Computed values

Within PET-MAD-S 1.6+D3(BJ) (machine-learned potential), RbAsTe2 (R3m, #160) is found to have a lowest zone-center optical phonon frequency (negative if imaginary) of 53.89 cm^-1. Within r²SCAN, Ga6NP4As (P3m1, #156) is found to have a lowest zone-center optical phonon frequency (negative if imaginary) of 48.86 cm^-1. Within MACE-MPA-0 (machine-learned potential), ScNi4Al (Cmmm) is found to have a lowest zone-center optical phonon frequency (negative if imaginary) of 78.92 cm^-1. GaInAsSb (P3m1, #156) (biaxial ε∥ = +1.5%, (11-20) plane) was studied in BEEF-vdW, where its lowest zone-center optical phonon frequency (negative if imaginary) equals 25.51 cm^-1. In4Se3S (R3m) (-0.5% uniaxial strain along [11-20]) was studied in rVV10, where its lowest zone-center optical phonon frequency (negative if imaginary) equals 19.51 cm^-1. HfTi2S6 (R-3, #148) (using the HfZr2S6 cell parameters) was studied in optB88-vdW (remark: doubtful: the cells may differ in a second way, such as a distortion that only some of them made, so their differences needn't come from the stated change), where its lowest zone-center optical phonon frequency (negative if imaginary) equals 65.52 cm^-1. Within PBEsol, Ca4BiTe2Br (I4/mmm, #139) (under an applied pressure of 2 GPa) is found to have a lowest zone-center optical phonon frequency (negative if imaginary) of 48.44 cm^-1. MgHg4Se4Te (I-4m2) (+3.6% biaxial strain in the (001) plane, other dimensions held) was studied in PET-OMat-S (machine-learned potential), where its lowest zone-center optical phonon frequency (negative if imaginary) equals 22.51 cm^-1. Within r²SCAN, MgHgSeTe (R3m, #160) is found to have a lowest zone-center optical phonon frequency (negative if imaginary) of 32.33 cm^-1. HfAgGa (P-6m2, #187) was studied in HSE06, where its lowest zone-center optical phonon frequency (negative if imaginary) equals 87.11 cm^-1. Ga5AlP4As2 (P3m1, #156) was studied in MACE-MPA-0 (machine-learned potential), where its lowest zone-center optical phonon frequency (negative if imaginary) equals 24.50 cm^-1. Within PET-OMAD-S (machine-learned potential), Ta2GaC (R3m, #160) is found to have a lowest zone-center optical phonon frequency (negative if imaginary) of 106.7 cm^-1. zincblende boron nitride (+1% axial strain in the [001] direction) was studied in r²SCAN+D3(BJ), where its lowest zone-center optical phonon frequency (negative if imaginary) equals 1039 cm^-1, its mean high-frequency relative permittivity equals 4.455, its static refractive index n(0) averaged over directions equals 2.111 and its optical anisotropy Δn (ne − no) equals 0.013. As measured, unstrained BN (cubic, F-43m) has an electronic permittivity of 4.5 (300 K). As measured, unstrained BN (hexagonal layered (hBN), P63/mmc) has a size of the birefringence of 0.9 (single crystal, at 250 nm, optically negative, imaging spectroscopic ellipsometry). As measured, unstrained BN (zincblende, F-43m) has a refractive index of 2.1. hafnium germanate (HfGeO4) (Pmn21, #31) (using the HfZrO4 cell parameters) was studied in PBEsol, where its lowest zone-center optical phonon frequency (negative if imaginary) equals 37.45 cm^-1, its mean high-frequency relative permittivity equals 6.324 and its static refractive index n(0) averaged over directions equals 2.515. Within SevenNet-l3i5 (machine-learned potential), TiW3 (Immm) is found to have a lowest zone-center optical phonon frequency (negative if imaginary) of 109.6 cm^-1. Within PET-OMAD-S+D3(BJ) (machine-learned potential), ScAs3S6 (R3m) is found to have a lowest zone-center optical phonon frequency (negative if imaginary) of 30.01 cm^-1. Within rVV10, GeNH6F (R3m, #160) is found to have a lowest zone-center optical phonon frequency (negative if imaginary) of -210.8 cm^-1. Within r²SCAN+rVV10, Bi2As2STe5 (R3m, #160) is found to have a lowest zone-center optical phonon frequency (negative if imaginary) of 15.04 cm^-1. Within HSE06, AgGeNO (Pmmn) (remark: doubtful: it relaxed to a cell whose proportions differ from the given one's by over 8%) is found to have a lowest zone-center optical phonon frequency (negative if imaginary) of 22.27 cm^-1. Within r²SCAN+D3(BJ), Ag6N2O6SeS (R3) is found to have a lowest zone-center optical phonon frequency (negative if imaginary) of 47.19 cm^-1, a mean high-frequency relative permittivity of 4.918 and a static refractive index n(0) averaged over directions of 2.218. Within PBEsol, WZrTi2N4 (Pmm2, #25) is found to have a lowest zone-center optical phonon frequency (negative if imaginary) of 160.5 cm^-1, an electron-phonon coupling constant λ of 0.421 and a mean free path le of conduction electrons at 300 K of 4.646 nm. Within PBEsol, CaThF6 (Fm-3m, #225) is found to have a lowest zone-center optical phonon frequency (negative if imaginary) of 29.45 cm^-1, a mean high-frequency relative permittivity of 1.928, a static refractive index n(0) averaged over directions of 1.389 and an optical anisotropy Δn (ne − no) of 0.000. Within PBEsol, CaZnGe2 (R-3m, #166) is found to have a lowest zone-center optical phonon frequency (negative if imaginary) of 60.56 cm^-1. L12 Fe3Ge (-1% axial strain in the [111] direction) was studied in r²SCAN, where its lowest zone-center optical phonon frequency (negative if imaginary) equals 195.6 cm^-1. Within PET-OMat-S (machine-learned potential), In5P3As2 (I-4m2, #119) is found to have a lowest zone-center optical phonon frequency (negative if imaginary) of 45.50 cm^-1, an isotropic average of the lattice thermal conductivity tensor at 300 K of 28.96 W/mK, a κL perpendicular to c at 300 K of 32.54 W/mK and an average lattice thermal conductivity of the isotopically pure crystal at 300 K of 29.02 W/mK. CaPtPb2O6 (Cmmm, #65) (uniaxially strained by +4.5% along [100], zero transverse strain) was studied in PBEsol, where its lowest zone-center optical phonon frequency (negative if imaginary) equals 33.00 cm^-1. Within rVV10, SnSeS4 (P2/m, #10) is found to have a lowest zone-center optical phonon frequency (negative if imaginary) of -47.96 cm^-1. Within rVV10, Hf3S5Se (Cm, #8) is found to have a lowest zone-center optical phonon frequency (negative if imaginary) of 50.04 cm^-1. Within HSE06, Ta2NbIr (Fm-3m, #225) is found to have a lowest zone-center optical phonon frequency (negative if imaginary) of 147.3 cm^-1. Sc2MgO4 (R3m, #160) was studied in r²SCAN+D3(BJ)-ATM, where its lowest zone-center optical phonon frequency (negative if imaginary) equals 115.5 cm^-1, its mean high-frequency relative permittivity equals 3.807, its static refractive index n(0) averaged over directions equals 1.951 and its optical anisotropy Δn (ne − no) equals -0.061. Within PBEsol, Nb3Ru4Cu (I4/mmm, #139) is found to have a lowest zone-center optical phonon frequency (negative if imaginary) of 81.04 cm^-1. Within PBEsol, MgTaRh2 (P4/mmm, #123) is found to have a lowest zone-center optical phonon frequency (negative if imaginary) of 108.2 cm^-1.